Computed values

Formula, Symmetry, Case, measured, Theory, Remark, Result
NaH3Se2O6, P21/c, -, -, DFT (PBE), -, mean atomic volume 13.1 A^3/atom
cubic gallium(III) antimonide, -, cell and ions relaxed in r2SCAN+rVV10, "band gap 0.75 eV (zincblende, 300 K, direct)", r2SCAN0, -, calculated band gap 1.64 eV
fluorite-type titanium(II) hydride, -, -, "a = 4.454 Å (high-temperature form, above 37 C)", PBE0, -, length of lattice vector a 4.378 Å
Na2ZnGe2S6, Cc, -, -, DFT (r2SCAN), -, heat of formation -0.85 eV/atom
tetragonal Tl2TeBr6, P4/mnc, -, a = 7.468 Å (X-ray powder diffraction), rVV10, -, length of lattice vector a 7.317 Å; c-axis lattice parameter 11.179 Å
TlTiO(PO4), Pna21, -, "volume 13.72 Å³/atom (293 K, diffraction)", DFT (LDA), -, mean atomic volume 13.4 A^3/atom
orthorhombic dicalcium cuprate (Ca2CuO3), Immm, -, -, AM05, -, net magnetization 0.00 Bohr magnetons per atom
rock salt burnt lime, Fm-3m, -, highest zone-centre phonon 311 cm⁻¹, "PET-MAD, harmonic, on a structure that the potential relaxed and DFT didn't", without LO-TO splitting, maximum zone-center phonon frequency (no LO-TO splitting) 281 cm^-1
orthorhombic lithium caesium sulphate (CsLiSO4), Pnma, -, -, DFT (r2SCAN), -, cohesive energy per atom 4.40 eV/atom
CuH, P63mc, -, "formation enthalpy 21 kJ/mol (298 K, polymeric solid)", RPBE, -, heat of formation 0.19 eV/atom
rock salt rubidium chloride, -, -, a = 6.54 Å, r2SCAN+D3, -, length of lattice vector a 6.562 Å
MgO, Fm-3m, -, "a = 4.2 Å (periclase, fully sintered)", vdW-DF-cx, -, length of lattice vector a 4.230 Å